PBE+U run on rhombohedral Cr3 Fe2 Na1 O8 (No. 166) finished: volume = 11.0 Å³/atom
CHGNet 0.3.0 (machine-learned potential) run on rutile molybdenum(IV) oxide finished: volume = 12.2 Å³/atom [observed: volume = 11.02 Å³/atom (diffraction)]
LDA run on Ni3Cu3InBi (Pm), +1% biaxial strain in the (001) plane finished: volume = 13.5 Å³/atom
GGA-PBEsol run on monoclinic Ag5 Ba2 La1 S6 (No. 12), -1.2% biaxial strain in the (001) plane finished: volume = 22.5 Å³/atom [observed: unstrained Ag5 Ba2 La1 S6 (C2/m): volume = 23.47 Å³/atom (diffraction)]